First-principles data

Q: What does hybrid DFT (HSE06) give for BaZnSn (C2/m)?
A: The atomic volume is 29.3 Å³ per atom.
Measurements on BaZnSn (P63/mmc) find a volume of 31.37 Å³/atom (diffraction).

Q: What does mBEEF give for Ca3N2 (P-3m1)?
A: The atomic volume is 17.7 Å³ per atom.